Calculated properties

Cd₄SSeTe₃Zn (Cm) was studied in PBEsol, where its electron effective mass equals 0.06 m0.
AgBO₄Si (I4̄) was studied in r²SCAN, where its electron effective mass equals 0.50 m0.
CdGa₂S₄ (P4̄2m) was studied in LDA, where its electron effective mass equals 0.21 m0. When CdGa2S4 (I-4) is measured, the electron mass is 0.19 m_e (single crystal, in the basal plane, 10 K, analysis of measured exciton spectra).
Within LDA+SOC, K3RbBeAs2 (R3m) is found to have an electron effective mass of 0.25 m0.
Br₂IIn (C2/m) was studied in LDA, where its electron effective mass equals 0.34 m0.
AlCs₂ScTe₄ (C2) was studied in GAM (remark: doubtful), where its electron effective mass equals 1.85 m0.
BaSr3Mg2P4 (Cm) was studied in LDA, where its electron effective mass equals 0.42 m0.
HLaS₂ (P2₁/m) was studied in PBEsol, where its electron effective mass equals 1.58 m0.
CaPb3Te2Br4 (Pm) was studied in LDA, where its electron effective mass equals 0.37 m0.
Al₂GaInSb₄ (P4̄2m) was studied in MS0, where its electron effective mass equals 0.13 m0.
Within r²SCAN, CuOTeY (P4/nmm) is found to have an electron effective mass of 1.22 m0.
Within HSE06, NaCaP (P-62m) is found to have an electron effective mass of 0.24 m0.
Within r²SCAN, CuLi₂P (F4̄3m) is found to have an electron effective mass of 0.58 m0.
At₂HLa (P6₃/mmc) was studied in r²SCAN+D3(BJ) (remark: doubtful), where its electron effective mass equals 1.01 m0.
CdF₁₀HgIn₂ (P1̄) was studied in LDA, where its electron effective mass equals 0.45 m0.
Ca₂N₆SrZr₃ (C2/m) was studied in LDA (remark: doubtful), where its electron effective mass equals 0.24 m0.